Q: What does r2SCAN give for the (110) surface plane of TaMnFeSn (F-43m) (t_film = 8.6 Å)?
A: The largest spin moment on one atom is 3.739 μB.

Q: What does LDA+U give for the (001) surface of FeNb2O6 (C2/m) (17.9 Å film)?
A: The largest spin moment on one atom is 3.693 μB.

When USb (Fm-3m) is measured, the ordered moment is 2.73 μB (for U).
Q: What does optPBE-vdW give for USb (Fm-3m)?
A: The largest spin moment on one atom is 2.387 μB.

In the lab, NiO (rock salt, Fm-3m) shows an ordered moment of 2 μB (for Ni).
Task: estimate the LDA+U+SOC result for NiO (I4/mmm).
Answer: largest spin moment on one atom 1.783 μB and largest orbital moment on one atom, in size 0.274 μB

Task: estimate the HSE06 result for a neutral carbon-site vacancy (site 1 of 3) in Ti3V3C5N (P4/mmm) (periodic cell with 48 atoms).
Answer: largest spin moment on one atom 1.211 μB

Q: What does SCAN+rVV10 give for the (10-10) surface of KCrS2 (P-3m1) (12.4 Å film)?
A: The largest spin moment on one atom is 3.021 μB.

Task: estimate the r²SCAN+D3(BJ) result for Si substituting for Zn in ZnMoO4 (P2/c) (1 in 4) (remark: doubtful: differences from other cells or methods may come from unequal k-meshes, smearings or other settings).
Answer: largest spin moment on one atom 0.501 μB

Q: What does PBEsol give for tellurium substituting for bromine in Ba2F2BrI (P4mm) (1/4 substitution) (remark: doubtful: two programs disagree under PBEsol)?
A: The largest spin moment on one atom is 0.647 μB.

Task: estimate the r²SCAN+rVV10 result for škáchaite (CaCoC2O6).
Answer: largest spin moment on one atom 2.664 μB

Task: estimate the r2SCAN result for the (010) surface plane of SrCuMnSe3 (P21/m) (t_film = 3.9 Å).
Answer: largest spin moment on one atom 4.037 μB

Q: What does LDA give for selenium substituting for gallium in wolframite-type gallium tantalate (1/4 substitution) (remark: doubtful: differences from other cells or methods may come from unequal k-meshes, smearings or other settings)?
A: The largest spin moment on one atom is 0.317 μB.

Q: What does LDA give for a neutral F vacancy in AlSeO4F (P-1) (28-atom cell) (remark: doubtful: the cell, or its vacuum, may be too small for this result)?
A: The largest spin moment on one atom is 0.256 μB.

Q: What does HISS give for sigma-nickel(II) pyrophosphate (remark: not the ground state)?
A: The largest spin moment on one atom is 1.803 μB.

As measured, SrMnBi2 (I4/mmm) has an ordered moment of 3.75 μB (for Mn, at 10 K, by neutron diffraction, on a single crystal).
Task: estimate the vdW-DF2 result for SrMnBi2 (C2).
Answer: largest spin moment on one atom 3.556 μB

Q: What does r²SCAN+rVV10 give for the (10-10) surface plane of Rb2LiCrBr6 (P-3m1) (t_film = 18.9 Å)?
A: The largest spin moment on one atom is 2.945 μB.

Q: What does AK13 give for Sr2CrTaO6 (I4/m) (remark: not the ground state)?
A: The largest spin moment on one atom is 2.855 μB.

Task: estimate the PBEsol result for phosphorus substituting for oxygen (site 4 of 5) in rubidium lanthanum tungstate (RbLaW2O8) (C2/m) (1/16 substitution) (remark: doubtful: differences from other cells or methods may come from unequal k-meshes, smearings or other settings).
Answer: largest spin moment on one atom 0.343 μB

Q: What does r2SCAN give for Y2CrMnO6 (P21/c) (remark: not the ground state)?
A: The largest spin moment on one atom is 3.418 μB.

Task: estimate the r²SCAN+rVV10 result for phosphorus substituting for oxygen (site 1 of 2) in Rh2O3(II)-type iron(III) oxide (Pbcn) (1/24 substitution).
Answer: largest spin moment on one atom 4.041 μB

Q: What does PBEsol give for the (100) surface plane of Mn5ZnGa2 (I4/mmm) (t_film = 5.6 Å) (remark: doubtful)?
A: The largest spin moment on one atom is 3.059 μB.

Task: estimate the r2SCAN result for a film, in (11-20) orientation, of BaMoF6 (about 11 Å thick, orientation given in the ordered crystal's axes, with bromine in place of the outermost fluorine).
Answer: largest spin moment on one atom 1.320 μB

Q: What does OFR2 give for a two-dimensional crystal of MgNi3F8 (R-3m) (thickness of 2 layers)?
A: The largest spin moment on one atom is 1.693 μB.

Task: estimate the r2SCAN result for BaPb3V2O8 (Amm2).
Answer: largest spin moment on one atom 0.878 μB

Task: estimate the PBEsol result for the (110) surface of RbUAuTe3 (Cmcm) (12.5 Å film).
Answer: largest spin moment on one atom 2.076 μB